Computed values

When LiNbO2 (P63/mmc) is calculated with r2SCANh, the calculated least direct gap is 2.40 eV, the density is 5.79 g/cm³ and the energy above competing phases is -122 meV/atom. When C₂H₂NI (C2/m, monoclinic) is calculated with r2SCAN+D4, the calculated least direct gap is 2.67 eV. We ran HSE06 hybrid DFT on Rb2NiAs2 (Cmcm) and found that its calculated least direct gap is 1.59 eV. When Cs₂As₃ (Fmmm, orthorhombic) is calculated with HSEsol, the calculated least direct gap is 0.94 eV and the density is 4.19 g/cm³. When NaAs₃O₄Cl₂ (P1, triclinic) is calculated with r2SCANh, the calculated least direct gap is 4.66 eV and the density is 2.98 g/cm³. Experimentally, PbBiO2Br (alloy, I4/mmm) has a band gap of 2.47 eV (optical absorption edge). We ran HSE06 hybrid DFT on lead bismuth oxybromide (PbBiO₂Br) (P4/mmm, tetragonal) and found that its calculated least direct gap is 1.94 eV. When CsLuSn2Se6 (P1) is calculated with HSEsol, the calculated least direct gap is 2.75 eV and the density is 5.15 g/cm³. When Ba₅Te₃F₄ (P4/mmm, tetragonal) is calculated with HSE06 hybrid DFT, the calculated least direct gap is 2.41 eV. In experiments on Li2SrGeS4 (I-42m), the band gap is 3.75 eV (tetragonal). When Li₂SrGeS₄ (I4̄2m, tetragonal) is calculated with DFT (PBE), the calculated least direct gap is 2.10 eV. We ran HSEsol on Li₅Te₂Cl (Imm2, orthorhombic) and found that its calculated least direct gap is 3.38 eV and its density is 3.01 g/cm³. We ran r2SCAN meta-GGA on TlBiF₄ (P4/mmm, tetragonal) and found that its calculated least direct gap is 4.33 eV. We ran r2SCAN+rVV10 on Cs₂PbFe(CN)₆ (Fm3̄m, cubic) and found that its calculated least direct gap is 4.40 eV. When LiMnCrF₆ (R3, rhombohedral) is calculated with DFT (PBE), the calculated least direct gap is 2.00 eV. We ran HSE06 hybrid DFT on MgCd₂PI₃ (Pm, monoclinic) and found that its calculated least direct gap is 2.44 eV. In experiments on ZnIn2S4 (R3m), the band gap is 2.99 eV (single crystal, 91 K, optical absorption) and the density is 4.38 g/cm³ ((III)a layered polytype). We ran r2SCANh on 3R-indium zinc sulfide and found that its calculated least direct gap is 1.09 eV, its density is 4.34 g/cm³ and its energy above competing phases is 70 meV/atom. When VTcCl₆ (P31c, trigonal) is calculated with r2SCAN+rVV10, the calculated least direct gap is 0.83 eV. As measured, BeCl2 (phase not stated) has a density of 1.9 g/cm³ (298 K). We ran r2SCAN0 on BeCl2 (I-43m) and found that its calculated least direct gap is 9.21 eV, its density is 1.71 g/cm³ and its energy above competing phases is 18 meV/atom. Measurements on BaNb2O6 (C2221) find a band gap of 3.84 eV (powder, diffuse reflectance). We ran HSE06 hybrid DFT on barium metaniobate (BaNb₂O₆) (Pmma, orthorhombic) and found that its calculated least direct gap is 3.89 eV. When AgBa2InO4 (P4/mmm) is calculated with HSE06 hybrid DFT, the calculated least direct gap is 3.30 eV. We ran HSE06 hybrid DFT on RhPS (P2₁3, cubic) and found that its calculated least direct gap is 2.49 eV. We ran HSE06 hybrid DFT on FrLiS (P2₁3, cubic) and found that its calculated least direct gap is 3.45 eV. We ran HSE06 hybrid DFT on Rb2AgNbS4 (Fddd) and found that its calculated least direct gap is 3.16 eV. We ran PBE0 on KMg(CO₃)(HCO₃)·H₂O (P1, triclinic) and found that its calculated least direct gap is 6.95 eV, its density is 2.31 g/cm³ and its energy above competing phases is 50 meV/atom. When Li4Sb2S7 (C2) is calculated with r2SCAN meta-GGA, the calculated least direct gap is 2.33 eV.